Compound; Symmetry; Case; Theory; Remark; Result; measured
InSb3Se3Te3; No. 6; -; PBE+D3(BJ); -; energy of formation -0.23 eV/atom; -
PbSnSTe; R3m; neutral Sn-on-S antisite, 28-atom cell; PBE+rVV10L; -; calculated gap between filled and empty levels 0.000 eV; -
Al2PAs; R3m; neutral P-on-As antisite, 64-atom cell, from the pure elements; PBEsol+D3(BJ); -; defect formation energy -0.31 eV; -
HfSiO4; No. 65; neutral missing O atom (next to 1 Hf and 2 Si), 24-atom cell; HSE06@PBE; -; "calculated widest gap near the Fermi level 3.368 eV; calculated gap between filled and empty levels 0.620 eV"; undoped HfSiO4 (amorphous): band gap = 6.0 eV
PdAs2; No. 139; two-dimensional (2D) nanosheet, 3 layers; rev-vdW-DF2; doubtful; density of states within about 0.2 eV of the Fermi level 0.416 states/eV per atom; -
β-quartz BeF2; -; Au substituting for Be, 1 in 9; PBEsol; -; substitution energy 8.28 eV; -
NiAg; No. 166; (10-10)-oriented surface, 5.4 Å film; LDA; -; work function 4.84 eV; -
beta-Ga2O3; No. 12; (100)-oriented surface, 6.0 Å film; LDA; -; electron affinity 5.24 eV; electron affinity = 4 eV (single crystal, (100) face, photoemission spectroscopy)
Si2N2O; Cmc21; (010) surface, 8.3 Å film; PBEsol; -; surface energy 2.18 J/m2; -
PdP2; No. 15; (001)-oriented surface, 5.0 Å film; PBE; doubtful: it includes the strain energy of another functional's geometry; surface energy 1.30 J/m2; -
β-NaFeO2-type MgSiN2; -; (010)-oriented surface, 6.5 Å film; PBE; -; ionization energy 5.40 eV; -
Ca2SrPBi; -; (110) film, about 9 Å thick (on the ordered crystal's own axes), with As for the outermost Bi; revPBE+D3(BJ); -; ionization energy 3.34 eV; -